Simulation summary

According to rVV10+U, PtO2F [C2221, orthorhombic] has an average DOS within approximately ±0.2 eV of the Fermi level of 0.739 states/eV per atom.
At the DFT-HSE06 level, C11b Cr2Al [I4/mmm, tetragonal] (+1.6% biaxial strain in the (110) plane, other dimensions held) shows an average DOS within approximately ±0.2 eV of the Fermi level of 0.459 states/eV per atom, a Fermi velocity averaged over the Fermi surface of 4.971 10⁵ m/s, an energy difference ΔE with respect to the unstrained lattice of 9.240 meV atom⁻¹ and a mean in-plane stress σ_∥ (positive = tensile) of 7.277 GPa.
According to WC, SrCdSn [P63mc, hexagonal] has an average DOS within approximately ±0.2 eV of the Fermi level of 0.104 states/eV per atom.
At the DFT-r2SCAN level, Ir2Rh3Al5 [P4/mmm] shows an average DOS within approximately ±0.2 eV of the Fermi level of 0.241 states/eV per atom.
At the r²SCAN+rVV10 level, Ni3Ge [P63/mmc, hexagonal] (+2.4% uniaxial strain along [1-100], other dimensions held) shows an average DOS within approximately ±0.2 eV of the Fermi level of 0.658 states/eV per atom, an energy difference ΔE with respect to the unstrained lattice of 6.351 meV atom⁻¹ and an applied uniaxial stress (σ > 0 for tension) of 7.525 GPa.
According to DFT (LDA), HfZrMoN2 [R3m] has an average DOS within approximately ±0.2 eV of the Fermi level of 0.448 states/eV per atom.
According to DFT (LDA), Hf3AlN2 [Immm, orthorhombic] has an average DOS within approximately ±0.2 eV of the Fermi level of 0.301 states/eV per atom.
According to optB86b-vdW, AuInTe4 [C2/m, monoclinic] (-1.5% biaxial strain in the (001) plane) has an average DOS within approximately ±0.2 eV of the Fermi level of 0.497 states/eV per atom.
At the optB88-vdW level, Sn2Si3C3 [Pm] (-0.5% biaxial strain in the (100) plane) shows an average DOS within approximately ±0.2 eV of the Fermi level of 0.188 states/eV per atom.
At the DFT-r2SCAN level, NiCu2Sn2 [P-6m2, hexagonal] (on the lattice of PdCu2Sn2) shows an average DOS within approximately ±0.2 eV of the Fermi level of 0.312 states/eV per atom.
According to DFT-r2SCAN, Ba4O3F [Pm-3m, cubic] has an average DOS within approximately ±0.2 eV of the Fermi level of 0.232 states/eV per atom.
According to SCAN, fcc Al (+2.25% shear strain between [001] and [110]) has an average DOS within approximately ±0.2 eV of the Fermi level of 0.371 states/eV per atom, a Fermi velocity averaged over the Fermi surface of 15.18 10⁵ m/s, a polarization-averaged intraband plasma energy of 12.45 eV, a direction-averaged resistivity scaling figure of merit (ρ_0λ) of 5.202 10⁻¹⁶ Ω m², an energy difference ΔE with respect to the unstrained lattice of 0.648 meV atom⁻¹ and a σ_shear of 0.747 GPa. Measurements on unstrained Al (Fm-3m) find a plasma energy of 12.5 eV (Drude fit to optical data) and a product of resistivity and mean free path of 7.6 10⁻¹⁶ Ω m² (single crystal, by Fuchs' model, residual resistivity against thickness).
At the DFT (LDA) level, ZrRu2Si2 [I4/mmm, tetragonal] shows an average DOS within approximately ±0.2 eV of the Fermi level of 0.426 states/eV per atom.
According to GAM, IrSe2 [P42/mnm] has an average DOS within approximately ±0.2 eV of the Fermi level of 1.228 states/eV per atom.
According to AM05, RuPtCuAl [Pmmm, orthorhombic] has an average DOS within approximately ±0.2 eV of the Fermi level of 0.773 states/eV per atom and a Fermi velocity averaged over the Fermi surface of 3.101 10⁵ m/s.
At the r²SCAN+D3(BJ) level, trigonal BaSi2 [P-3m1] (-1.5% biaxial strain in the (0001) plane) shows an average DOS within approximately ±0.2 eV of the Fermi level of 0.288 states/eV per atom, a Fermi velocity averaged over the Fermi surface of 5.941 10⁵ m/s, an energy difference ΔE with respect to the unstrained lattice of 5.115 meV atom⁻¹ and a mean in-plane stress σ_∥ (positive = tensile) of -2.253 GPa.
According to LDA+U, EuFeCoP2 [I-4m2, tetragonal] has an average DOS within approximately ±0.2 eV of the Fermi level of 0.532 states/eV per atom, a DOS spin polarization near E_F of 5.00 % and a maximum local spin moment of 6.697 μB.
According to r²SCAN+SOC, PtZn2 [P-3m1, trigonal] has an average DOS within approximately ±0.2 eV of the Fermi level of 0.368 states/eV per atom.
According to HISS, Zr2NbC [P-6m2] has an average DOS within approximately ±0.2 eV of the Fermi level of 0.716 states/eV per atom.
According to PBEsol+SOC, VFe2Cu [I-4m2, tetragonal] (remark: doubtful) has an average DOS within approximately ±0.2 eV of the Fermi level of 0.804 states/eV per atom, a maximum local spin moment of 2.040 μB and a largest absolute orbital contribution to an atom's magnetic moment of 0.048 μB.
According to DFT-r2SCAN, Cu3BiSe4 [C2/m] has an average DOS within approximately ±0.2 eV of the Fermi level of 0.400 states/eV per atom.
According to DFT (LDA), HfZrIn [P4/nmm] has an average DOS within approximately ±0.2 eV of the Fermi level of 0.933 states/eV per atom.
At the DFT (LDA) level, Ba2Cu2CoO2S2 [I4/mmm, tetragonal] (at 12 GPa) shows an average DOS within approximately ±0.2 eV of the Fermi level of 0.357 states/eV per atom, a DOS spin polarization near E_F of -53.44 % and a maximum local spin moment of 1.403 μB. As measured, Ba2Cu2CoO2S2 (I4/mmm) at ambient pressure has an ordered moment of 4.5 μB (for Co, 5 K, powder neutron diffraction).
According to DFT (LDA), LiZnPtSn [F-43m, cubic] has an average DOS within approximately ±0.2 eV of the Fermi level of 0.257 states/eV per atom, a Fermi velocity averaged over the Fermi surface of 9.964 10⁵ m/s, a polycrystalline shear modulus in the Voigt-Reuss-Hill approximation of 29.14 GPa, a VRH Young's modulus of 80.80 GPa, an elastic constant C11 of 130.0 GPa and an elastic constant C12 of 112.6 GPa.
At the DFT-PBEsol level, Nb5Ag [P4/mmm, tetragonal] shows an average DOS within approximately ±0.2 eV of the Fermi level of 0.991 states/eV per atom, a polycrystalline shear modulus in the Voigt-Reuss-Hill approximation of 38.63 GPa, a VRH Young's modulus of 107.8 GPa, an elastic constant C11 of 250.8 GPa, an elastic constant C12 of 145.1 GPa and an elastic constant C13 of 130.5 GPa.
At the LDA (VWN) level, NbSnPtS6 [P3m1] shows an average DOS within approximately ±0.2 eV of the Fermi level of 0.268 states/eV per atom.
At the SOGGA level, Ni4ZnSb [C2/m, monoclinic] shows an average DOS within approximately ±0.2 eV of the Fermi level of 0.658 states/eV per atom.
According to LAK, Nb2AuC [R-3m, rhombohedral] has an average DOS within approximately ±0.2 eV of the Fermi level of 0.485 states/eV per atom and a Fermi velocity averaged over the Fermi surface of 4.906 10⁵ m/s.
According to DFT-PBEsol, SnGeN2 [I-42d, tetragonal] (on the lattice of ZnGeN2) has an average DOS within approximately ±0.2 eV of the Fermi level of 0.273 states/eV per atom.
According to GFN1-xTB (tight binding), SiGe [P63/mmc, hexagonal] has an average DOS within approximately ±0.2 eV of the Fermi level of 0.475 states/eV per atom, a Fermi velocity averaged over the Fermi surface of 6.499 10⁵ m/s and a ΔE relative to the ZB phase of 367.5 meV atom⁻¹.
At the optB88-vdW level, VTaP2 [Imm2] shows an average DOS within approximately ±0.2 eV of the Fermi level of 0.243 states/eV per atom and a Fermi velocity averaged over the Fermi surface of 2.490 10⁵ m/s.
At the DFT-PBEsol level, L12 NbRu3 shows an average DOS within approximately ±0.2 eV of the Fermi level of 1.066 states/eV per atom and a Fermi velocity averaged over the Fermi surface of 4.979 10⁵ m/s.